{"formula": "A15 Mo3Ge", "sg": "Pm-3n", "case": "at 4.5 GPa", "xc": "DFT (PBEsol)", "density of states within about 0.2 eV of the Fermi level [states/eV per atom]": 0.513}
{"formula": "W2GePt3", "sg": "Cm", "xc": "TPSS", "density of states within about 0.2 eV of the Fermi level [states/eV per atom]": 0.586}
{"formula": "IrNiCu3Al5", "sg": "Cm, #8", "xc": "DFT (PBEsol)", "density of states within about 0.2 eV of the Fermi level [states/eV per atom]": 0.313}
{"formula": "FeNi", "sg": "R-3m", "experiment": "FeNi (alloy, Fm-3m): ordered moment = 2.6 μB (for Fe, neutron diffuse scattering)", "xc": "r2SCAN meta-GGA", "density of states within about 0.2 eV of the Fermi level [states/eV per atom]": 0.849, "mean Fermi velocity [10⁵ m/s]": 3.815, "spin polarisation near the Fermi level [%]": -68.59, "largest spin moment on one atom [μB]": 2.794}
{"formula": "AgAu2InBi2", "sg": "P-4m2, #115", "xc": "r2SCAN meta-GGA", "density of states within about 0.2 eV of the Fermi level [states/eV per atom]": 0.371}
{"formula": "Ti2Ir2In", "sg": "P4/mbm, #127", "xc": "TASK", "density of states within about 0.2 eV of the Fermi level [states/eV per atom]": 0.610}
{"formula": "TaFe4Hg", "sg": "F-43m", "xc": "HISS", "density of states within about 0.2 eV of the Fermi level [states/eV per atom]": 0.415, "spin polarisation near the Fermi level [%]": -25.48, "largest spin moment on one atom [μB]": 3.119}
{"formula": "Pt5CuZn4", "sg": "P4/mmm, #123", "xc": "DFT (PBEsol)", "density of states within about 0.2 eV of the Fermi level [states/eV per atom]": 0.272}
{"formula": "Co3Ga2Sn2", "sg": "R-3m, #166", "xc": "SOGGA", "density of states within about 0.2 eV of the Fermi level [states/eV per atom]": 0.415}
{"formula": "V4CrMn", "sg": "P4/mmm", "case": "+2.4% biaxial strain in the (100) plane", "xc": "DFT (PBEsol)", "density of states within about 0.2 eV of the Fermi level [states/eV per atom]": 0.851, "energy relative to the unstrained cell [meV/atom]": 17.99, "mean in-plane stress, positive in tension [GPa]": 9.911}
{"formula": "Ge3Se2S", "sg": "Amm2, #38", "xc": "DFT-LDA", "density of states within about 0.2 eV of the Fermi level [states/eV per atom]": 0.079}
{"formula": "CoAg2CuSn4", "sg": "P3m1, #156", "xc": "r2SCAN meta-GGA", "density of states within about 0.2 eV of the Fermi level [states/eV per atom]": 0.399}